Simulation summary

| formula | space group | functional | remark | result | observed |
|---|---|---|---|---|---|
| Na<sub>15</sub>LiRh<sub>8</sub>F<sub>48</sub> | P3 | r²SCAN | the magnetic order is undecided | largest local moment 0.58 μB; saturation magnetization 0.00 T; FM stabilisation energy against the most favourable competing order -1 meV per magnetic atom | - |
| TiNb<sub>4</sub>Se<sub>8</sub> | P6<sub>3</sub>/mmc | r2SCAN+rVV10 | - | largest local moment 0.60 μB; saturation magnetization 0.01 T; spin polarization ratio at the Fermi energy (absolute value) 44 %; FM stabilisation energy against the most favourable competing order 26 meV per magnetic atom | - |
| Y<sub>7</sub>AmB<sub>16</sub> | P6/mmm | r²SCAN | - | largest local moment 5.80 μB; saturation magnetization 0.00 T; spin polarization ratio at the Fermi energy (absolute value) 0.00 %; FM stabilisation energy against the most favourable competing order -29 meV per magnetic atom | - |
| Sr<sub>2</sub>CaTi<sub>3</sub>Si<sub>3</sub> | P6<sub>3</sub>/mcm | r²SCAN | - | largest local moment 1.41 μB; saturation magnetization 0.00 T; spin polarization ratio at the Fermi energy (absolute value) 0.00 %; FM stabilisation energy against the most favourable competing order -43 meV per magnetic atom | - |
| FeVW<sub>6</sub>Se<sub>16</sub> | Pmm2 | r2SCAN+rVV10 | - | largest local moment 2.74 μB; saturation magnetization 0.02 T; spin polarization ratio at the Fermi energy (absolute value) 100 % | - |
| Co<sub>18</sub>Au<sub>20</sub>Ge<sub>3</sub> | I4/mmm | r²SCAN | - | largest local moment 2.11 μB; spin polarization ratio at the Fermi energy (absolute value) 45 % | - |
| LaNi<sub>4</sub> | R-3m | GGA-PBEsol | the magnetic order is undecided | largest local moment 0.32 μB; saturation magnetization 0.13 T; spin polarization ratio at the Fermi energy (absolute value) 28 %; FM stabilisation energy against the most favourable competing order 0.0 meV per magnetic atom | - |
| Sr<sub>2</sub>FeCrO<sub>5</sub> | Pmc2<sub>1</sub> | r2SCAN+U | - | largest local moment 3.69 μB; saturation magnetization 0.00 T; FM stabilisation energy against the most favourable competing order -131 meV per magnetic atom | - |
| Ta<sub>4</sub>Se<sub>9</sub> | R3m | r2SCAN+rVV10 | the magnetic order is undecided | largest local moment 0.12 μB; saturation magnetization 0.02 T; spin polarization ratio at the Fermi energy (absolute value) 36 % | - |
| CaPr<sub>2</sub>Y<sub>2</sub>Pt<sub>2</sub>Bi | I-42m | r²SCAN | 4f moments left out | largest local moment 0.02 μB; saturation magnetization 0.01 T; spin polarization ratio at the Fermi energy (absolute value) 5 % | - |
| KIn<sub>3</sub>Ta<sub>3</sub>WO<sub>12</sub> | Cm | r²SCAN | - | largest local moment 0.07 μB; saturation magnetization 0.01 T; spin polarization ratio at the Fermi energy (absolute value) 52 %; FM stabilisation energy against the most favourable competing order 4.8 meV per magnetic atom | - |
| Ac<sub>3</sub>Bi<sub>2</sub> | R-3m | optB86b-vdW | - | largest local moment 0.23 μB; saturation magnetization 0.00 T; spin polarization ratio at the Fermi energy (absolute value) 0.00 %; FM stabilisation energy against the most favourable competing order -14 meV per magnetic atom | - |
| GdMgZn2N16H32Cl8 | C2/m | r2SCAN+rVV10 | - | largest local moment 7.24 μB; saturation magnetization 0.00 T; FM stabilisation energy against the most favourable competing order -2 meV per magnetic atom | - |
| MnTiO<sub>4</sub> | P2<sub>1</sub>2<sub>1</sub>2 | r2SCAN+U | - | largest local moment 2.59 μB; saturation magnetization 0.00 T; FM stabilisation energy against the most favourable competing order -3 meV per magnetic atom | - |
| Eu<sub>4</sub>Hf<sub>13</sub>N<sub>21</sub> | C2/m | r²SCAN | the magnetic order is undecided | largest local moment 6.24 μB; saturation magnetization 0.01 T; spin polarization ratio at the Fermi energy (absolute value) 28 % | - |
| BeGa<sub>23</sub>Nb<sub>5</sub>PO<sub>48</sub> | Cm | r²SCAN | the magnetic order is undecided | largest local moment 0.19 μB; saturation magnetization 0.01 T; FM stabilisation energy against the most favourable competing order 0.0 meV per magnetic atom | - |
| BaCu<sub>3</sub>O<sub>4</sub> | Cmmm | r2SCAN+U+rVV10 | - | largest local moment 0.62 μB; saturation magnetization 0.00 T | - |
| Heusler Co2TiSn | Fm-3m | r²SCAN | - | largest local moment 1.25 μB; saturation magnetization 0.42 T; spin polarization ratio at the Fermi energy (absolute value) 100 %; FM stabilisation energy against the most favourable competing order 123 meV per magnetic atom | ordered moment = 1.03 μB (for Co, Moment per Co), saturation moment per atom = 0.49 μB (full Heusler) |
| Sr<sub>7</sub>Cu<sub>16</sub>MgO<sub>24</sub> | P1 | r2SCAN+U | - | largest local moment 0.60 μB; saturation magnetization 0.00 T; FM stabilisation energy against the most favourable competing order -152 meV per magnetic atom | - |
| GaVI<sub>2</sub>Cl | Cmcm | r2SCAN+rVV10 | the magnetic order is undecided | largest local moment 2.54 μB; saturation magnetization 0.24 T; FM stabilisation energy against the most favourable competing order 0.0 meV per magnetic atom | - |
| Cs<sub>15</sub>O<sub>4</sub>Te<sub>3</sub> | P6<sub>3</sub>/mmc | r2SCAN+rVV10 | the magnetic order is undecided | largest local moment 0.01 μB; saturation magnetization 0.01 T; spin polarization ratio at the Fermi energy (absolute value) 4 % | - |
| KBaTa<sub>2</sub>Si<sub>6</sub>O<sub>18</sub> | P312 | r²SCAN | the magnetic order is undecided | largest local moment 0.39 μB; saturation magnetization 0.03 T; FM stabilisation energy against the most favourable competing order 0.0 meV per magnetic atom | - |
| Ca<sub>24</sub>Mg<sub>7</sub>PdO<sub>32</sub> | C2/m | PBE0 | - | largest local moment 1.32 μB; saturation magnetization 0.03 T | - |
| MnFeSb | P4/nmm | r²SCAN | - | largest local moment 4.15 μB; saturation magnetization 0.00 T; spin polarization ratio at the Fermi energy (absolute value) 0.00 %; FM stabilisation energy against the most favourable competing order -57 meV per magnetic atom | - |
| BaZr<sub>4</sub>NbRu<sub>2</sub>Bi | P4/nmm | r²SCAN | - | largest local moment 0.20 μB; saturation magnetization 0.00 T; spin polarization ratio at the Fermi energy (absolute value) 0.00 %; FM stabilisation energy against the most favourable competing order -17 meV per magnetic atom | - |
| LiMgFeCr<sub>2</sub>NbO<sub>8</sub> | C2/m | r²SCAN | the magnetic order is undecided | largest local moment 3.47 μB; saturation magnetization 0.00 T | - |
| Co<sub>6</sub>O<sub>7</sub>(OH)<sub>5</sub> | P2<sub>1</sub>/m | r²SCAN | the magnetic order is undecided | largest local moment 0.30 μB; saturation magnetization 0.00 T; FM stabilisation energy against the most favourable competing order -1 meV per magnetic atom | - |
| Mg<sub>2</sub>Ta<sub>3</sub>Mo<sub>2</sub>Si<sub>2</sub>N<sub>10</sub> | R3m | r²SCAN | the magnetic order is undecided | largest local moment 0.11 μB; saturation magnetization 0.04 T; spin polarization ratio at the Fermi energy (absolute value) 55 % | - |
| rhombohedral BiFeO<sub>3</sub> | - | r²SCAN | - | largest local moment 3.75 μB; saturation magnetization 0.00 T; FM stabilisation energy against the most favourable competing order -280 meV per magnetic atom | ordered moment = 3.8 μB (for Fe, approximate); BiFeO3 (R3c): saturation magnetisation = 0.0146 T (nanostructure, 300 K, weak ferromagnetism, nanocrystalline film, from hysteresis loop) |
| YIr<sub>2</sub>O<sub>6</sub> | P-31m | HSE06 | the magnetic order is undecided | largest local moment 0.66 μB; saturation magnetization 0.00 T; FM stabilisation energy against the most favourable competing order -1 meV per magnetic atom | - |
| CuGeO3 | Pmmn | r2SCAN+U+rVV10 | - | largest local moment 0.73 μB; saturation magnetization 0.00 T; FM stabilisation energy against the most favourable competing order -14 meV per magnetic atom | - |
| Bi<sub>3</sub>Pd<sub>3</sub>O<sub>11</sub> | Pn-3 | r²SCAN | the magnetic order is undecided | largest local moment 0.09 μB; saturation magnetization 0.03 T; spin polarization ratio at the Fermi energy (absolute value) 8 %; FM stabilisation energy against the most favourable competing order 17 meV per magnetic atom | - |